DFT results

Formula  Symmetry  Case  lab value  Method  Remark  Result
ordered AlSe$_{0.5}$S$_{0.5}$  P$\bar{6}$m2, no. 187  (0001)-plane biaxial strain: +2.25%, cell clamped out of plane  -  PBE+D3(BJ)  without LO-TO splitting  top zone-centre optical mode 469 1/cm
MgSnP$_{2}$  I$\bar{4}$2d, no. 122  -  -  RPBE  -  conduction-band effective mass 0.14 m_0
Pb3STe2  I4/mmm  +0.8% biaxial strain in the (001) plane  -  LDA  doubtful  hole effective mass m$_{h}$* harmonically averaged over directions 0.123 m_0
SrAl$_{2}$HfO$_{6}$  R32, no. 155  -  -  RPBE  doubtful  hole effective mass m$_{h}$* harmonically averaged over directions 2.027 m_0
sodium metathioborate  Pmc2$_{1}$, no. 26  -  -  HSE06@PBE  -  calculated VBM–CBM gap 1.43 eV
Hf3ZrCN3  I4mm  -  -  r2SCAN  -  calculated VBM–CBM gap 0.00 eV
Mn$_{2}$FeCo  P4mm, no. 99  +0.75% biaxial strain parallel to (110)  -  PBEsol  -  magnetic moment per atom 1.69 μ_B/atom
MgCd3Zn2O6  Cm  -0.8% biaxial strain in the (001) plane  -  PBE  -  unit-cell parameter a 18.23 Å; b 3.414 Å; cell parameter along the c axis 5.504 Å; crystallographic density D$_{x}$ 5.705 g/cm3; average nearest-neighbor distance ⟨d$_{NN}$⟩ 2.059 Å; shortest bond length from Zn to its first coordination sphere 1.975 Å
ZrO2  Pca21  -  volume 11.28 Å³/atom (diffraction)  PET-OMat-S (machine-learned potential)  -  V/N 11.6 Å³ per atom
CaAgGaSb$_{2}$  P3m1, no. 156  -  -  SevenNet-0 (machine-learned potential)  -  frequency of the lowest Γ-point optical mode (negative values denote imaginary frequencies) 38.47 1/cm
ordered Sn$_{0.25}$Ge$_{0.75}$  P3m1, no. 156  -  -  SevenNet-l3i5 (machine-learned potential)  -  V/N 26.6 Å³ per atom
RhCuAl  P3m1  at 9 GPa  -  PBEsol  -  frequency of the lowest Γ-point optical mode (negative values denote imaginary frequencies) 112.1 1/cm
ErHfC$_{4}$  Pmmm, no. 47  -  -  r2SCAN  -  DOS within ~0.2 eV of E$_{F}$ 0.442 states/eV per atom; DOS spin polarization near E$_{F}$ -56.19 %; maximum local spin moment 2.703 μ_B
FeNiSi$_{2}$O$_{6}$  R$\bar{3}$, no. 148  -1% biaxial strain parallel to (0001)  -  MACE-MPA-0 (machine-learned potential)  -  V/N 11.0 Å³ per atom
ordered W$_{0.5}$Mo$_{0.5}$  Cmmm, no. 65  +3% biaxial strain parallel to (010)  -  LDA  -  calculated VBM–CBM gap 0.00 eV
chalcopyrite copper gallium ditelluride  -  -0.8% biaxial strain parallel to (001)  -  r2SCAN+D3(BJ)-ATM  -  V/N 26.7 Å³ per atom